Simulation summary

orthorhombic ordered Sn0.875Si0.125O2 (Immm, #71) / DFT (r2SCAN) (remark: no self-trapped carrier was found) / electron self-trapping energy: 0.00 eV / self-trapping energy of an electron on a metal or metalloid: 0.00 eV
Ti3V3Ge5 (C2/m), (010) surface / PET-MAD, on structures that it relaxed and DFT didn't (remark: on (010), with the saddle 0.32 eV below the gas) / barrier to splitting gaseous H2O by a learned potential, which relaxed the structures: 0.00 eV
triclinic Al17O21N3 (P1, #1), neutral vacancy on the Al sublattice, Al-rich / DFT (r2SCAN) / formation energy: 8.55 eV
α-arsenic selenide / DD-r2SCANH with spin-orbit coupling / excess of the least direct gap over the band gap by DD-r2SCANH: 0.25 eV
tetragonal DyFeB (P4/nmm, #129), (001)-oriented surface / r2SCAN+rVV10 / surface energy: 0.92 J/m²
monoclinic ordered In0.25Ga0.75N (Cm, #8) / hybrid DFT (HSE06) / computed band gap: 2.18 eV; vs measured: In0.25Ga0.75N (alloy, P63mc): band gap 2.55 eV (film, 105 nm, 295 K, optical transmission)
Zr3Nb2Ge3 (P63/mcm), (10-12) surface / DFT (r2SCAN) / work function: 3.96 eV
BiScS3 (R3c) / r2SCAN+rVV10 / energy of the cheapest swap of two unlike atoms: 0.52 eV
tetragonal SrMg6Si2 (P4/mmm, #123) / DFT (r2SCAN) / magnetic moment: 0.00 μB per atom
triclinic In3GaAl8Sb12 (P1, #1) / HSEsol / volume: 29.8 Å³ per atom
MgFe6Ge6 (P6/mmm) / DFT (r2SCAN) / largest atomic moment: 2.49 μB / magnetisation: 0.00 T / size of the spin polarisation at Fermi level: 0.00 % / lead of parallel spins over the best other order: -32 meV per magnetic atom; vs measured: ordered moment 1.59 μB (for Fe, powder neutron diffraction)
kesterite Cu2ZnSiTe4 / hybrid DFT (HSE06) / computed least direct gap: 1.47 eV; vs measured: Cu2ZnSiTe4 (tetragonal, I-42m): band gap 1.47 eV
Cd4TeS3 (Pmm2) / HSE06+D3 / computed least direct gap: 1.39 eV / computed band gap with spin-orbit coupling: 1.33 eV / density: 5.28 g/cm³ / energy above competing phases: 23 meV/atom
monoclinic Bi2In4S9 (P21/m, #11), (101)-oriented surface / r2SCAN+rVV10 / semilocal electron affinity: 3.29 eV / semilocal ionisation energy: 5.37 eV
hexagonal Hf4Al3 (P6/mmm, #191), (10-13)-oriented surface / DFT (r2SCAN) / surface energy: 2.09 J/m²
Er2FeGa8 (P4/mmm), (101) surface / DFT (r2SCAN) / surface energy: 1.23 J/m²